Simulation summary

When K2FeRuO6 in Fm-3m, no. 225 (1 + 1 superlattice) is calculated with LAK (remark: doubtful), the D(E) averaged from about 0.4 eV below to about 0.4 eV above EF is 0.311 states/eV per atom, the electron spin polarization in an energy window around EF is -67.11 % and the largest local spin magnetic moment μ_spin is 4.069 Bohr magnetons.

When MgZnC3 in P2/c, no. 13 (2 + 2 superlattice) is calculated with PET-OMat-S (machine-learned potential), the cell volume per atom is 13 Å³ per atom.

When AuSn2 in Fm-3m is calculated with GGA-PBEsol, the calculated Eg is 0.0 eV. In experiments on AuSn2 (Pbca), the band gap is 0 eV (a metal, no gap).

We ran AFQMC on B1 KBr and found that its cell volume per atom is 35 Å³ per atom. Experimentally, KBr (Fm-3m) has a volume of 35.94 Å³/atom (diffraction).

When Cu10AlIn in P-62m (1 + 1 superlattice) is calculated with r2SCAN+rVV10, the D(E) averaged from about 0.4 eV below to about 0.4 eV above EF is 0.270 states/eV per atom.

We ran GGA-PBEsol on NaLiPbGeBr6 in R3, no. 146 (remark: doubtful) and found that its average electron effective mass is 0.64 m_e.

We ran r²SCAN on Sr4Hg3Ga in Pmm2, no. 25 and found that its lattice parameter a is 4.353 angstrom, its b is 4.937 angstrom, its c is 12.19 angstrom, its D_calc is 6.480 g/cm^3, its mean distance to the closest neighbouring atom is 3.208 angstrom and its Sr–neighbour distance averaged over the 7 closest atoms is 3.410 angstrom.

We ran MGGAC on Eu2Zn4Si3Ge in Amm2, no. 38 and found that its D(E) averaged from about 0.4 eV below to about 0.4 eV above EF is 0.430 states/eV per atom, its electron spin polarization in an energy window around EF is 59.62 % and its largest local spin magnetic moment μ_spin is 6.544 Bohr magnetons.

When OsAl2 in Pnma, no. 62 is calculated with TASK, the D(E) averaged from about 0.4 eV below to about 0.4 eV above EF is 0.276 states/eV per atom.

When Y6Ru4ZnCd in P4/mmm, no. 123 (2 + 2 superlattice) is calculated with MS1 (remark: doubtful: differences from other cells or methods may come from unequal k-meshes, smearings or other settings), the D(E) averaged from about 0.4 eV below to about 0.4 eV above EF is 0.603 states/eV per atom.

When Cu3Ti in Pmmn is calculated with HISS, the D(E) averaged from about 0.4 eV below to about 0.4 eV above EF is 0.447 states/eV per atom.

When CdHgOTe in I212121, no. 24 (1 + 1 superlattice) is calculated with SevenNet-l3i5 (machine-learned potential) (remark: doubtful: it relaxed to a cell whose proportions differ from the given one's by over 8%), the B0 is 60 GPa.